Compound	Space group	System	observed	Theory	Remark	Formation energy [eV per atom]
Ag2AlBZrO6	R3m	-	-	DFT (PBE)	-	-1.9
Al2O3 (alumina)	R-3	-	Al2O3 (corundum, R-3c): formation enthalpy = -1675.7 kJ/mol, or -3.4735 eV/atom (single crystal, 298.15 K, combustion calorimetry)	revPBE	doubtful: it includes the strain energy of another functional's geometry	-2.8
Cd2GeSiO6	R3	-	-	DFT (r2SCAN)	-	-1.9
GaBP2	I212121	-	-	PET-OMat-S (machine-learned potential)	-	-0.3
ScInAl2N4	Aem2	-	-	TPSS	doubtful: it includes the strain energy of another functional's geometry	-1.1
Fe4CdB4Pb	Cmmm	-	-	DFT (PBE)	-	0.0
SnSiO4	C2	-	-	SevenNet-0 (machine-learned potential)	-	-2.1
Dy2MnP2	Cmcm	-	-	DFT (PBE)	-	-1.1
SnSiC2	R3m	-	-	optB88-vdW	-	0.4
Sr2Pt5Zn5	Amm2	-	-	r²SCAN+D3(BJ)+SOC	doubtful: it includes the strain energy of another functional's geometry	-0.6
Cs2TaNbO6	Pmm2	-	-	SevenNet-l3i5 (machine-learned potential)	-	-2.5
ScGa2N3	P3m1	-	-	DFT (LDA)	-	-1.2
K5AuPSb	P63mc	-	-	DFT (PBE)	doubtful: it includes the strain energy of another functional's geometry	-0.5
zinc-blende GaBi	F-43m	-	-	DFT (PBEsol)	-	0.1
GeSb2S2Te2	R3m	-	-	PET-OMAD-S (machine-learned potential)	doubtful: it includes the strain energy of another functional's geometry	-0.1
InAl2Sb3	P3m1	-	-	DFT (LDA)	-	0.2
Cd2HfSnO6	R3	-	-	DFT (PBE)	-	-1.9
LaScSe3	P3m1	-	-	SevenNet-l3i5 (machine-learned potential)	doubtful: it relaxed to a cell whose proportions differ from the given one's by over 8%	-1.7
Au2AgIn	Amm2	-	-	optB86b-vdW	doubtful: it includes the strain energy of another functional's geometry	-0.1
Ga3Al5N8	P3m1	P3m1 site ordering, fraction of unlike pairs = 38%	-	DFT (PBE)	doubtful: it includes the strain energy of another functional's geometry	-1.2
perovskite potassium tantalate	-	input structure in space group R3c	formation enthalpy = -1408 kJ/mol, or -2.919 eV/atom (perovskite, powder, calorimetry)	r²SCAN+rVV10	doubtful: it includes the strain energy of another functional's geometry	-3.0
IrCu	P-6m2	-	-	DFT (PBE)	-	0.1
TiMoRe2	Fm-3m	-	-	revPBE	-	-0.3
Ba3In2O6	I4/mmm	-	-	AM05	doubtful: it includes the strain energy of another functional's geometry	-2.3